First-principles data

Formula  Space group  System  Theory  Remark  Ionization potential [eV]  observed
arsenopyrite-type RuSbTe(001) slab  -  6.1 Å slab  HSE06 hybrid DFT  doubtful: the step to a band edge, which was taken from another method's bands, may not hold here  4.96  -
SnSi2  Imma  (110) surface, 9.7 Å film, hydrogen-capped  rev-vdW-DF2  -  4.78  -
vacancy-ordered double perovskite Rb<sub>2</sub>PtI<sub>6</sub>(111) slab  -  19.3 Å slab  r2SCAN meta-GGA  -  5.69  -
In2Ga2AlP5  Imm2  (010) surface, 7.9 Å film  DFT (PBEsol)  -  5.28  -
HfTiS<sub>4</sub>  P2/m  freestanding sheet, N = 2 layers  DFT-LDA  -  6.18  -
K2O  P-3  (0001) surface, 9.1 Å film  DFT (PBE)  -  1.67  -
ZnTe  F-43m  (110) surface, 6.6 Å film  DFT (PBE)  -  5.25  ionisation energy 5.75 eV ((110) face)
Si<sub>2</sub>GeN<sub>4</sub>(010) slab  P2<sub>1</sub>/m  5.9 Å slab  PBE+D3(BJ)  -  6.17  -
Ge2Sb2Te5  Cm  (010) surface, 12.0 Å film  optB88-vdW  -  4.53  -
Sb<sub>4</sub>Se<sub>3</sub>Te<sub>3</sub>  Pm  freestanding sheet, N = 2 layers  r²SCAN+D3(BJ)  doubtful  5.42  -
B4 MgO(10-10) slab  -  5.7 Å slab  HSE06 hybrid DFT  -  6.67  MgO (Fm-3m): ionisation energy 6.7 eV (MIES)
MgGeN2  R3m  (11-20) surface, 9.6 Å film  DFT (PBE)  -  4.84  -
γ-CuBr(110) slab  F-43m  15.8 Å slab  RPBE  -  5.06  -
TlAlPAs  Pm  (010) surface, 10.4 Å film  DFT-LDA  -  5.34  -
ZrSnS4  -  (110) film, about 8 Å thick ({100} on the underlying cubic axes)  DFT (PBEsol)  -  6.19  -
Al2CTe  -  (11-20) film, about 7 Å thick (on the ordered crystal's own axes)  DFT (PBE)  -  4.69  -
InGaS2  R3m  sheet, 3 layers  PBE+D3(BJ)  doubtful  6.31  -
(112̄0) rhombohedral ordered In₀.₂Ga₀.₂Al₀.₆As surface  #160  8.2 Å film  DFT (PBE)  -  5.18  -
wurtzite AlN(10-10) slab  -  10.8 Å slab  DFT-LDA  -  5.96  AlN (P63mc): ionisation energy 9.5 eV (air-exposed epitaxial film, unchanged after sputter and anneal, synchrotron ARUPS)
rhombohedral Bi<sub>2</sub>Se<sub>3</sub>  R-3m  freestanding sheet, N = 3 layers  HSE06 hybrid DFT  -  5.83  -
A-type Sc<sub>2</sub>O<sub>3</sub>(0001) slab  -  11.1 Å slab  DFT (PBEsol)  -  7.02  -
zincblende GaSb(110) slab  F-43m  4.4 Å slab  DFT-LDA  -  4.94  ionisation energy 4.91 eV ((110) face)
wurtzite SiC(10-10) slab  -  16.1 Å thick hydrogen-passivated film  HSE06@PBE  -  5.51  -
MgZnO<sub>2</sub>  -  (11-20)-cut slab, ≈8-Å-thick layer, film plane {110} in the underlying cubic frame, outermost Zn exchanged for Hg  PBE+D3(BJ)  -  4.91  -
SnS<sub>2</sub>(110) slab  I-42d  15.2 Å slab  DFT (PBE)  -  6.57  SnS2 (P-3m1): ionisation energy 6.44 eV (single crystal, 300 K, slight surface contamination, possible band bending, XPS)
GaAl<sub>4</sub>Sb<sub>5</sub>(100) slab  Imm2  8.7 Å slab  DFT (PBEsol)  -  4.81  -
Pb<sub>2</sub>SnS<sub>3</sub>(010) slab  P2<sub>1</sub>/m  4.2 Å slab  TPSS  -  4.79  -
B<sub>2</sub>NP(11-20) slab  R3m  8.7 Å slab  DFT (PBEsol)  -  4.86  -
alpha-HGaO<sub>2</sub>(010) slab  Pnma  4.5 Å slab  HSE06@PBE  -  9.88  -
NaSnN(11-20) slab  P6<sub>3</sub>mc  6.6 Å slab  DFT (PBEsol)  -  3.43  -
SnGe<sub>3</sub>S<sub>5</sub>Se<sub>3</sub>  -  freestanding sheet  revPBE  doubtful  5.65  -
ScGaAlN3  P3m1  (11-20) surface, 7.6 Å film  DFT (PBEsol)  -  4.20  -